{"formula": "CrO₄Re", "sg": "#12", "lab value": "a = 9.339, b = 5.687, c = 4.624 Å (powder diffraction, on the paper's own axes)", "xc": "PBE+U", "lattice constant a [Å]": 9.418, "lattice constant b [Å]": 5.765, "lattice constant c [Å]": 4.756, "β of the conventional cell [°]": 92.30}
{"formula": "CaCo₂Mg₉", "sg": "#191", "xc": "LDA+SOC", "density of states within about 0.4 eV of the Fermi level [states/eV per atom]": 0.701}
{"formula": "CoRuSi₄", "sg": "#166", "case": "under an applied pressure of 20 GPa", "xc": "SCAN", "density of states within about 0.2 eV of the Fermi level [states/eV per atom]": 0.296}
{"formula": "HfZrSeS3O2", "case": "sheet, +1% biaxial strain in its plane", "xc": "HSEsol", "remark": "doubtful", "electron affinity [eV]": 3.64}